[r2SCAN+rVV10] cesium nitrite in #63, (100) facet: VBM depth below vacuum = 4.3 eV
[r²SCAN] ZnBe2O3 in #36, (130) facet: VBM depth below vacuum = 6.3 eV
[r2SCAN+rVV10] PbGeS2 in #2, (001) facet: VBM depth below vacuum = 4.5 eV
[optB86b-vdW] Y2GeI2 in #166, (0001) facet: VBM depth below vacuum = 4.7 eV
[r²SCAN] Mg2ZnO3 in Immm, (130) surface: VBM depth below vacuum = 5.0 eV
[r2SCAN+D4] molybdenite (molybdenum disulfide) in #194, (0001) facet: VBM depth below vacuum = 5.7 eV; vs expt.: MoS2 (2H monolayer, P63/mmc): ionisation energy = 6.02 eV (monolayer, UPS)
[r²SCAN] pyrite-type magnesium fluoride, (111) facet: VBM depth below vacuum = 9.4 eV
[r²SCAN] chalcopyrite NaPN2, (110) facet: VBM depth below vacuum = 5.4 eV
[r²SCAN] Tl2Si4O9 in #147, (0001) facet: VBM depth below vacuum = 5.4 eV
[r2SCAN+D4] bismuth bromide in #12, (001) facet: VBM depth below vacuum = 7.4 eV
[r2SCAN+rVV10] alpha-quartz germanium dioxide in #152, (0001) facet: VBM depth below vacuum = 8.7 eV
[r2SCAN+rVV10] calcium zirconate in #148, (0001) facet: VBM depth below vacuum = 4.4 eV
[r²SCAN] ZnAl2Ir2O7 in #160, (11-20) facet: VBM depth below vacuum = 4.8 eV
[r2SCAN+rVV10] BeCN2 in #36, (110) facet: VBM depth below vacuum = 5.6 eV
[r2SCAN+rVV10] K2PdO2 in #71, (001) facet: VBM depth below vacuum = 1.4 eV
[r2SCAN+rVV10] Lu2HgS4 in #13, (010) facet: VBM depth below vacuum = 6.4 eV
[r2SCAN+D4] boron oxyfluoride in #45, (010) facet: VBM depth below vacuum = 10.9 eV
[rev-vdW-DF2] 2H-lead iodide in #164, (0001) facet: VBM depth below vacuum = 6.5 eV
[r²SCAN] Nd2ZnTiO6 in P21/c, (112) surface (remark: 4f levels left out): VBM depth below vacuum = 6.2 eV
[r²SCAN] Ga5Al(BO3)6 in #147, (10-14) facet: VBM depth below vacuum = 7.8 eV
[r2SCAN+rVV10] HgCdO2 in #166, (01-12) facet: VBM depth below vacuum = 5.3 eV